DFT results

| Formula | Symmetry | System | Functional | Remark | Ionization potential [eV] | observed |
|---|---|---|---|---|---|---|
| MgCd2ZnS4 | R3m, #160 | (11-20) slab, d_slab = 6.0 Å | hybrid DFT (HSE06) | - | 6.6 | - |
| In2Ga3AsSb4 | R3m | (11-20) surface, 4.4 Å film | SOGGA | - | 4.9 | - |
| Mg6Bi2N | Fm-3m, #225 | (1 1 1) slab, d_slab = 10.4 Å | hybrid DFT (HSE06) | - | 3.6 | - |
| HgZnO2 | R-3m | (11-20) surface, 4.8 Å film | DFT (r2SCAN) | - | 5.7 | - |
| Li2CaAg2P2 | R-3m | (10-11) surface, 10.9 Å film | DFT (PBEsol) | - | 3.5 | - |
| In2B2PAs3 | Cm, #8 | (0 1 0) slab, d_slab = 5.6 Å | r2SCAN+D3(BJ)-ATM | - | 5.1 | - |
| Mg2Cd2ZnS5 | Imm2, #44 | (1 0 0) slab, d_slab = 8.0 Å | DFT (r2SCAN) | - | 6.4 | - |
| CdSiN2 | Pna21 | (010) surface, 6.7 Å film | HISS | - | 6.6 | - |
| CdHg2Se3 | Cc | (010) surface, 6.5 Å film | DFT (LDA) | - | 5.4 | - |
| Rb2CuAuCl6 | I4/mmm | (100) surface, 7.0 Å film | r2SCAN+D3(BJ) | - | 6.3 | - |
| V2CdBr6 | C2/m, #12 | freestanding sheet, 1L nanosheet | rVV10 | not the ground state | 4.9 | - |
| SrScAgSSe2 | Cmcm, #63 | (1 1 0) slab, d_slab = 7.7 Å | DFT (PBEsol) | - | 4.9 | - |
| rhenium ditelluride | P-1, #2 | freestanding sheet, 2L | MVS | - | 5.0 | - |
| TiTaO4 | P21/c, #14 | (0 0 1) slab, d_slab = 10.1 Å | DFT (r2SCAN) | - | 4.4 | - |
| indium phosphide | - | (1 1 0) slab, d_slab = 10.4 Å | mBEEF | - | 5.6 | ionisation energy = 5.85 eV ((110) face, photoemission) |
| Mo4S5Se2Te | - | Sb substituting for Se (site 2 of 2) in a sheet, 1 in 8 | HSEsol | doubtful | 5.7 | - |
| WSb2S | C2/m, #12 | (0 1 0) slab, d_slab = 4.8 Å | hybrid DFT (HSE06) | - | 4.6 | - |
| Mo2STe3 | - | Te-site Se (site 2 of 3) in a sheet, substituted fraction x = 1/18 | hybrid DFT (HSE06) | doubtful | 5.6 | - |
| KTlO | C2/m, #12 | (0 1 0) slab, d_slab = 3.6 Å | HSEsol | - | 4.7 | - |
| Cd2HgSeTe2 | Cmc21, #36 | (0 1 0) slab, d_slab = 7.8 Å | hybrid DFT (HSE06) | - | 5.8 | - |
| lithium peroxide | P-6m2, #187 | (11-20) slab, d_slab = 9.3 Å | TASK | - | 3.7 | - |
| Ca2Zn2SiGe | P-6m2, #187 | (11-20) slab, d_slab = 4.2 Å | r2SCAN+D3(BJ) | - | 3.2 | - |
| copper niobate | P-1, #2 | (1 0 0) slab, d_slab = 10.9 Å | DFT (r2SCAN) | not the ground state | 6.3 | - |
| silver thioarsenate | I-42m, #121 | (1 0 0) slab, d_slab = 5.6 Å | DFT (LDA) | - | 5.9 | - |